1. TiTaSiGe in Pmm2, no. 25, +2% uniaxial strain parallel to [010]: PBEsol volume 15.6 Å³ per atom
2. Mo2Co in Fm-3m, no. 225, P = 1.5 GPa: SevenNet-0 (machine-learned potential) volume 15.6 Å³ per atom
3. pre-perovskite PbTiO3 in I4/m, no. 87, +2% equibiaxial strain in (001): PBEsol volume 14.9 Å³ per atom [observed: unstrained PbTiO3 (I4/m): volume 14.65 Å³/atom (293 K, diffraction)]
4. K2TaNbO6 in P4/mmm, no. 123, P = 5 GPa: MACE-MPA-0 (machine-learned potential) volume 12.9 Å³ per atom
5. Ti2W3 in Fmmm, no. 69: PBE+D3(BJ) volume 15.7 Å³ per atom
6. In4Ga3AlN8 in P-4, no. 81: GFN1-xTB (tight binding) volume 14.8 Å³ per atom
7. TaN in P63/mmc, no. 194: CHGNet 0.3.0 (machine-learned potential) volume 10.7 Å³ per atom [observed: volume 9.89 Å³/atom (diffraction)]
8. Tl6SiGeF14 in Cmmm: r2SCAN volume 16.7 Å³ per atom
9. SnGe5N8 in R-3m, no. 166: PET-OMat-S+D3(BJ) (machine-learned potential) volume 10.6 Å³ per atom
10. BaSnCO in P3m1, no. 156: SevenNet-0 (machine-learned potential) volume 20.3 Å³ per atom
11. Cd4Te3S in Cm, no. 8: Stillinger-Weber (force field) volume 31.5 Å³ per atom
12. Ag3Sb in Pmm2, no. 25, +2% uniaxial strain parallel to [001]: optB88-vdW volume 20.9 Å³ per atom [observed: unstrained Ag3Sb (Pmm2): volume 18.69 Å³/atom (diffraction)]
13. antifluorite Mg2Pb, -2% uniaxial strain parallel to [110]: r2SCAN+D3(BJ) volume 26.0 Å³ per atom [observed: unstrained Mg2Pb (Fm-3m): volume 26.62 Å³/atom (diffraction)]
14. AgCl in F-43m, no. 216: PBEsol volume 25.5 Å³ per atom [observed: AgCl (Fm-3m): volume 21.33 Å³/atom (diffraction)]
15. BeAu4S6 in R-3m, no. 166: MACE-MPA-0 (machine-learned potential) volume 23.1 Å³ per atom
16. RuAg in P-6m2: PET-OMat-S (machine-learned potential) volume 15.6 Å³ per atom
17. Cs2Sn2Cl3Br3 in P-4m2, no. 115: PW91 volume 39.0 Å³ per atom
18. In2ZnF4 in I4/mmm, no. 139: PET-OMat-S (machine-learned potential) volume 17.5 Å³ per atom
19. NaCuHg in P-6m2, no. 187: SevenNet-0 (machine-learned potential) volume 21.4 Å³ per atom
20. Ge3C in P-4m2, no. 115: PET-OMAD-S (machine-learned potential) volume 16.8 Å³ per atom
21. TaMoAs2I2 in Cm, no. 8, +2% uniaxial strain parallel to [010]: PBE+D3(BJ) volume 22.6 Å³ per atom
22. hcp Hf in P63/mmc, no. 194: r2SCAN volume 22.2 Å³ per atom [observed: volume 22.38 Å³/atom (diffraction)]
23. NaCoZr2F11 in C2/m, no. 12, +2% uniaxial strain parallel to [010]: PBEsol volume 14.3 Å³ per atom [observed: unstrained NaCoZr2F11 (C2/m): volume 13.98 Å³/atom (293 K, diffraction)]
24. NiPd in R-3m, no. 166: PBE volume 13.3 Å³ per atom
25. KCdSb in P4/nmm, no. 129, +2% equibiaxial strain in (001): WC volume 32.0 Å³ per atom
26. CsGeI3 in P4/mbm, no. 127: r2SCAN (remark: doubtful: differences from other cells or methods may come from unequal k-meshes, smearings or other settings) volume 42.2 Å³ per atom [observed: CsGeI3 (R3m): volume 42.79 Å³/atom (293 K, diffraction)]
27. Ba2BiNbO6 in P4/mmm, no. 123: PBEsol volume 15.7 Å³ per atom
28. La in Fm-3m, no. 225, P = 8 GPa: PBEsol+D3(BJ) volume 25.4 Å³ per atom [observed: La (P63/mmc) at ambient pressure: volume 37.42 Å³/atom (diffraction)]
29. GaNbC2 in P63mc, no. 186: r2SCAN volume 13.5 Å³ per atom
30. CuGaO2 in I4mm, no. 107: r2SCAN+D3(BJ) volume 12.6 Å³ per atom [observed: CuGaO2 (R-3m): volume 11.32 Å³/atom (diffraction)]
31. YBiGaN3 in P3m1: LDA volume 13.1 Å³ per atom
32. IrPt in R-3m, no. 166: PBEsol volume 14.5 Å³ per atom